Calculated properties

1. SnGeSi4 (Cm): DFT-LDA directionally averaged hole effective mass (harmonic mean) 0.173 mₑ
2. Ba₂SrNP (#123): DFT-LDA ΔE_f -1.0 eV/atom
3. SnGeSTe (#8): DFT (PBEsol) theoretical band gap 0.2 eV
4. YAl₃O₆ (#148): HSE06 hybrid DFT theoretical band gap 6.9 eV
5. CsRbLi₄BiSb (#25), at 8 GPa: PBEsol+D3 theoretical minimum direct band gap 1.044 eV
6. Pt₃S₄Te₂ (#12): r²SCAN+D3(BJ) ΔE_f -0.4 eV/atom
7. wolframite-type NiMoO4 (P2/c), -2% biaxial strain in the (010) plane: HSE12s (remark: not the ground state) maximum atom-resolved spin moment 1.792 μB, strain energy 8.118 meV/atom, avg. in-plane stress (+ = tension) -6.314 GPa; vs lab value: unstrained NiMoO4 (C2/m): ordered moment 1.62 μB (for Ni, 1.5 K, neutron powder diffraction)
8. In₃GaAs₄ (#115): PET-OMat-S (machine-learned potential) ΔE_f -0.2 eV/atom
9. Li2CaBr4 (C2/m): r²SCAN+D3(BJ)-ATM lowest zone-centre optic mode frequency (negative when imaginary) 47.39 cm^-1, mean clamped-ion dielectric constant 2.863, long-wavelength refractive index n_∞ averaged over polarisation directions 1.692
10. VIrPb (#216): PET-OMat-S (machine-learned potential) polycrystalline longitudinal elastic wave velocity v_l 3.658 km s⁻¹, S-wave velocity of the polycrystalline material 0.798 km s⁻¹, θ_D^el 100.4 K
11. Ta₃W₂Mo (#10): PET-OMat-S (machine-learned potential) ΔE_f -0.1 eV/atom
12. ZnZr2N (R3m): DFT (PBEsol) elastic stiffness coefficient c13 82.22 GPa, elastic stiffness coefficient c33 213.5 GPa, elastic stiffness coefficient c44 55.20 GPa, Drude ħω_p (rms average over x, y and z) 3.733 eV, unscreened plasma energy in the basal plane 3.937 eV, c-axis Drude plasma frequency 3.289 eV